h-boron nitride, (0001) plane strained biaxially by -3% by GW (G0W0@PBE) => calculated VBM–CBM gap 5.44 eV; vs experimental value: unstrained BN (hexagonal, P63/mmc): band gap = 6.5 eV (approximate)
Li13Sn5 (P-3m1), uniaxial strain ε = +1.6% along [1-100] by GGA-PBEsol => calculated VBM–CBM gap 0.00 eV
CdSnS2 (P4mm) by LAK => calculated VBM–CBM gap 0.00 eV
CrFeN2 (P-4m2), on the lattice of VFeN2 by r²SCAN => calculated VBM–CBM gap 0.00 eV
β-Zr2N2S, uniaxial strain ε = +3% along [1-100] by HSE06@PBE => calculated VBM–CBM gap 1.66 eV; vs experimental value: Zr2N2S (P63/mmc): optical gap = 2.9 eV (film, nanostructure, 99 nm, ellipsometry)
Mg2AsI (R3m), (0001) plane strained biaxially by +3% by GW (G0W0@PBE) => calculated VBM–CBM gap 1.56 eV
H2CoO2 (P-3m1) by HSE => calculated VBM–CBM gap 0.00 eV
PbSi3 (C2/m), using the SnSi3 cell parameters by GGA-PBEsol => calculated VBM–CBM gap 0.00 eV
ordered Cd0.875Zn0.125S (P3m1), (11-20) plane strained biaxially by +1.6% by DFT-LDA => calculated VBM–CBM gap 0.82 eV
Y2Ga2AlInN6 (P1), P1 order with 71% unlike pairs by HSE06+D3(BJ)-ATM => calculated VBM–CBM gap 3.24 eV
ordered Si0.5Ge0.5 (R3m), (11-20) plane strained biaxially by -1% by HSE => calculated VBM–CBM gap 0.91 eV; vs experimental value: Si0.5Ge0.5 (alloy, amorphous): optical gap = 1.45 eV (film, hydrogenated a-Si,Ge:H, about 50 at.% Ge, glow discharge, Tauc plot)
CaMg2Sb2 (P-3m1), -0.5% uniaxial strain along [11-20] by GW (G0W0@LDA) => calculated VBM–CBM gap 1.44 eV
PbSi2Ge3 (I-4m2) by DFT-LDA => calculated VBM–CBM gap 0.00 eV
NiAg (R-3m), uniaxial strain ε = +0.5% along [0001] by GGA-PBEsol => calculated VBM–CBM gap 0.00 eV
In2O3 (indium oxide) (Pbca) by GGA-PBEsol => calculated VBM–CBM gap 1.03 eV; vs experimental value: In2O3 (bixbyite, Ia-3): optical gap = 3.71 eV
ReMnAl2Sn2 (P-4m2) by GGA-PBEsol => calculated VBM–CBM gap 0.00 eV
T1-phase sodium niobate, (001) plane strained biaxially by -4.5% by PBE+D2 => calculated VBM–CBM gap 1.85 eV; vs experimental value: unstrained NaNbO3 (Pbcm): band gap = 3.78 eV (295 K, spectroscopic ellipsometry)
ScTaO4 (scandium tantalate) (P-4m2) by HSEsol => calculated VBM–CBM gap 4.01 eV
ordered Ti0.5Zr0.5S2 (P-6m2) by rev-vdW-DF2 => calculated VBM–CBM gap 0.00 eV
Mg5Cd3S8 (P222), +1% uniaxial strain along [100], other dimensions held by GGA-PBEsol => calculated VBM–CBM gap 2.26 eV
hexagonal tungsten trioxide (P6/mmm) by r²SCAN => calculated VBM–CBM gap 0.97 eV; vs experimental value: WO3 (hexagonal, P6/mmm): band gap = 2.74 eV (nanostructure, UV-vis diffuse reflectance)
ordered MoS0.25Te1.75 (Pm), +1.2% shear deformation between [100] and [001] by PBE0@PBE => calculated VBM–CBM gap 1.61 eV
Ge2SSe (R-3m), at 0.5 GPa by GW (G0W0@PBE) (remark: doubtful: the gap is so narrow that the bands may be crossed or inverted) => calculated VBM–CBM gap 0.03 eV; vs experimental value: Ge2SSe (alloy, Pnma) at ambient pressure: band gap = 1.38 eV (polarised absorption and photoreflectance)
BaAlSiH (P3m1), (10-10) plane strained biaxially by +3% by HSE06@PBE => calculated VBM–CBM gap 1.04 eV
ordered Sn0.25Si0.75C (P-43m), at a pressure of 8 GPa by GW (G0W0@PBE) => calculated VBM–CBM gap 2.50 eV
demicheleite-(Cl) (bismuth sulfochloride), at a pressure of 1.5 GPa by PBE+D3 => calculated VBM–CBM gap 1.67 eV; vs experimental value: BiSCl (SbSI type, Pnma) at ambient pressure: band gap = 1.89 eV
Li2GeO3 (lithium metagermanate) (Cmc2_1) by PBE+D3(BJ) => calculated VBM–CBM gap 3.63 eV; vs experimental value: optical gap = 6.0 eV
WTeMoO9 (Amm2) by GGA-PBEsol => calculated VBM–CBM gap 1.01 eV
2H-indium arsenide, (11-20) plane strained biaxially by -1% by GGA-PBEsol => calculated VBM–CBM gap 0.00 eV; vs experimental value: InAs (wurtzite, P63mc): band gap = 0.48 eV (nanostructure, 10 K, polarized photocurrent spectroscopy)
H2HfTeO6 (R-3) by GW (G0W0@PBEsol) => calculated VBM–CBM gap 4.91 eV
LiTiSe2 (P-3m1), on the lattice of LiTiS2 by revTPSS => calculated VBM–CBM gap 0.00 eV
ZrTa6C7 (R-3m), at a pressure of 16 GPa by DFT-LDA => calculated VBM–CBM gap 0.00 eV